Computed values

| crystal | space group | system | method | remark | magnetic moment [μB per atom] | experimental value |
|---|---|---|---|---|---|---|
| FeCo3 | Pm-3m | - | HISS | - | 2.24 | - |
| AgMnO2 | C2/m | (100) surface plane, 10.7 Å film | TM | not the ground state | 1.00 | - |
| VPd5Cu4 | P4/mmm | (101) surface plane, 11.8 Å film | PBEsol | - | 0.00 | - |
| Cs4RhO4 | I4/m | (100) surface plane, 4.3 Å film | PBEsol | not the ground state | 0.33 | - |
| Pt7Ni2 | - | (11-20) thin film, about 7 Å thick ({211} on the underlying cubic axes), with Ir for the outermost Pt | HSEsol | - | 0.50 | - |
| Ir8Rh2Co | C2/m | (001) surface plane, 5.8 Å film | r²SCAN+rVV10 | - | 0.70 | - |
| Mn4AlSnC2 | P-6m2 | (11-20) surface plane, 5.9 Å film | HSE06 | not the ground state | 1.46 | - |
| Ni4Cu2Ag | Amm2 | - | PBEsol | - | 0.26 | - |
| V2MnBr6 | C2/m | freestanding sheet, 2 layers | r2SCAN | not the ground state | 1.22 | - |
| NiC4N2H8O4 | C2/m | - | HSEsol | - | 0.11 | - |
| Co5Pt4 | - | (110) film, about 11 Å thick ({100} on the underlying cubic axes), with Fe for the outermost Co | PBEsol | - | 1.30 | - |
| Fe2CoPtNi2 | P4mm | - | r2SCAN | - | 1.56 | - |
| UPd2Ge2 | I4/mmm | - | r2SCAN | not the ground state | 0.53 | - |
| Ti4VGa3 | I4/mcm | - | r2SCAN | doubtful | 0.25 | - |
| Fe5WSi4 | P4/mmm | (110) surface plane, 3.8 Å film | HSE06 | - | 1.16 | - |
| Ta2Co3Cu3 | Cm | (010) surface plane, 3.6 Å film | r2SCAN | - | 0.26 | - |
| In2TiFCl4 | P4/mmm | - | PBEsol | - | 0.12 | - |
| K2MnI5 | I4mm | - | r2SCAN | - | 0.50 | - |
| CoPdNi3 | Cm | (010) surface plane, 7.6 Å film | r2SCAN | - | 0.92 | - |
| GdPtSi | I41md | (110) surface plane, 5.8 Å film | PBEsol | - | 2.36 | - |
| LaCo2AsN | Cmcm | (100) surface plane, 7.5 Å film | HSE06 | - | 0.80 | - |
| Mn2NiAl3 | P4/mmm | (110) surface plane, 3.9 Å film | HSE06 | - | 1.37 | - |
| MgMnCu2S4 | I-42m | - | HSE06 | - | 0.38 | - |
| Tl2RuCl2Br4 | C2/m | (001) surface plane, 17.5 Å film | HSE06 | - | 0.22 | - |
| Zr2CrZn | P4/mmm | (110) surface plane, 4.6 Å film | BEEF-vdW | - | 0.28 | - |
| Mn2AuC | R-3m | (11-20) surface, 8.6 Å film | PBEsol | - | 1.22 | - |
| CrPd4Au4 | I4/mmm | (100) surface plane, 8.4 Å film | PBEsol | not the ground state | 0.37 | - |
| alpha-Fe2O3 | R-3c | (11-20) surface, 9.4 Å film | PBEsol | - | 0.80 | - |
| MgMnF4 | C2/c | (001) surface, 3.6 Å film | r2SCAN | - | 0.83 | - |
| monoclinic La2MnNiO6 | - | - | r2SCAN | - | 0.50 | saturation moment per atom = 0.424 μB (polycrystal, magnetisation at 5 K and 5 T) |
| HfIrCoIn | F-43m | - | PBEsol+SOC | - | 0.25 | - |
| FeCo4Pd3 | Pm | - | PBEsol | - | 1.34 | - |